DFT results

orthorhombic Sb4Se3S3 (space group Pmn21), -1.6% biaxial strain in the (010) plane; PBE0@PBE; calculated Eg (direct): 1.944 eV; vs experimental value: Sb4Se3S3 (alloy, Pnma): band gap 1.33 eV (nanostructure, optical absorption)
rhombohedral ZnGeO3 (space group R3c), on the lattice of ZnSnO3; LDA+U; calculated Eg (direct): 0.573 eV
rhombohedral InGa3O6 (space group R3), +1.5% uniaxial strain along [0001]; GGA-PBEsol; calculated Eg (direct): 2.211 eV; vs experimental value: In0.5Ga1.5O3 (alloy, monoclinic beta-Ga2O3 type (dominant), C2/m): band gap 4.55 eV (film)
1T-SnS2, -2.4% biaxial strain in the (0001) plane; GW (G₀W₀@PBE); calculated Eg (direct): 2.783 eV; vs experimental value: unstrained SnS2 (CdI2 type, P-3m1): smallest direct gap 2.88 eV (single crystal, forbidden direct transitions, optical absorption)